Simulation summary

With PBE+D3, we obtain for Hg3S2Se [Cm] a formation energy from the elements of -0.20 eV per atom.

With DFT (LDA), we obtain for Au$_{2}$Cu$_{2}$InSn$_{3}$ [P3m1] (remark: doubtful: it includes the strain energy of another functional's geometry) a formation energy from the elements of -0.16 eV per atom.

Calculations on chalcopyrite CuInS2 [I-42d] with WC yield a formation energy from the elements of -0.50 eV per atom. Measurements on it find a formation enthalpy of -222 kJ/mol, or -0.574 eV per atom (give or take 0.034, from 902 to 1,110 K, by Knudsen-cell mass spectrometry).

Calculations on a 2D form of germanium phosphide with PET-OMAD-S (machine-learned potential) yield a formation energy from the elements of 0.01 eV per atom.